MACE-MPA-0 (machine-learned potential) run on Al3Ga3ScN7 (Cm, monoclinic), -1.5% [010] uniaxial strain finished: V/N = 11.5 A^3/atom
MS0 run on rubidium tetrafluoroaurate(III) (P4/mmm, tetragonal), at p = 5 GPa finished: V/N = 17.8 A^3/atom; vs experiment: RbAuF4 (I4/mcm) at ambient pressure: volume 18.86 Å³/atom (diffraction)
MACE-MPA-0 (machine-learned potential) run on InPd5Zr4 (P4/mmm, tetragonal) finished: V/N = 18.9 A^3/atom
r2SCAN meta-GGA run on zinc monoxide (P3m1, trigonal), under biaxial strain of +2.4% in the (0001) plane finished: V/N = 12.2 A^3/atom; vs experiment: unstrained ZnO (P63mc): volume 11.90 Å³/atom (293 K, diffraction)